DFT results

τ-Ni₂₀Hf₃B₆ was studied in PBE, where its maximum local spin moment equals 0.000 Bohr magnetons.

Within r2SCAN, V₂K₃SbO₆ (C2/m, #12) is found to have a maximum local spin moment of 2.510 Bohr magnetons.

Ca2Ni3Si2 (Pmma) was studied in PBE, where its maximum local spin moment equals 0.000 Bohr magnetons.

CsK₂V₂F₉ (cesium potassium vanadium fluoride) (P6₃/mmc, #194) was studied in r2SCAN, where its maximum local spin moment equals 1.870 Bohr magnetons.

Experiment gives Ni3TeO6 (R3) an ordered moment of 2.03 μB (for Ni, neutron powder diffraction). Within PBE+U, Ni₃TeO₆ (R3, #146) is found to have a maximum local spin moment of 1.792 Bohr magnetons.

A two-dimensional (2D) nanosheet of VSnSe₄ (vanadium tin selenide) was studied in LDA (remark: doubtful), where its maximum local spin moment equals 0.000 Bohr magnetons.

Within mBJ, K₃FeF₆ (potassium iron fluoride) (Fm3̄m, #225) is found to have a maximum local spin moment of 4.280 Bohr magnetons.

In the lab, unstrained PbFe0.5Nb0.5O3 (alloy, rhombohedral perovskite, R3) shows an ordered moment of 2.55 μB (polycrystal, for Fe, 4.2 K, neutron diffraction). Within PBE+U, Pb2FeNbO6 (P4/mmm) (+1.5% biaxial strain in the (100) plane, other dimensions held) is found to have a maximum local spin moment of 4.172 Bohr magnetons.

Experiment gives MnTe (NiAs type, P63/mmc) an ordered moment of 5 μB (for Mn). MnTe (manganese telluride) (Cmcm, #63) was studied in r2SCAN (remark: doubtful: it relaxed to a cell whose proportions differ from the given one's by over 8%), where its maximum local spin moment equals 4.337 Bohr magnetons.

Within PBE, Sr2RuNbO6 (P4/mcc) is found to have a maximum local spin moment of 0.464 Bohr magnetons.

Mn₅CoO₈ (manganese cobalt oxide) (C2/m, #12) was studied in r2SCAN, where its maximum local spin moment equals 4.460 Bohr magnetons.

As measured, unstrained FeF3 (rhombohedral, R-3c) has an ordered moment of 4.45 μB (for Fe, neutron diffraction). rhombohedral FeF₃ (+3.38% shear strain between [11-20] and [1-100]) was studied in PBEsol, where its maximum local spin moment equals 4.004 Bohr magnetons, its energy difference ΔE with respect to the unstrained lattice equals 1.972 meV per atom and its shear stress component equals 1.400 GPa.

In experiments on CrCl2 (distorted rutile, Pnnm), the ordered moment is 3.86 μB (for Cr). CrCl₂ (chromium chloride) (Pnn2, #34) was studied in optB88-vdW, where its maximum local spin moment equals 3.767 Bohr magnetons.

Experimentally, unstrained KFeSe2 (C2/c) has an ordered moment of 3 μB (for Fe, moment perpendicular to chain). Within r2SCAN, KFeSe2 (C2/c) (+1.5% biaxial strain in the (001) plane) is found to have a maximum local spin moment of 3.231 Bohr magnetons.

TlFeO₃ (thallium iron oxide) (R3̄c, #167) (spins alternating (0001) planes) was studied in rVV10, where its maximum local spin moment equals 3.734 Bohr magnetons.

CsCuVN₂ (cesium copper vanadium nitride) (P4̄m2, #115) (on the lattice of RbCuVN2) was studied in r2SCAN (remark: doubtful), where its maximum local spin moment equals 1.040 Bohr magnetons.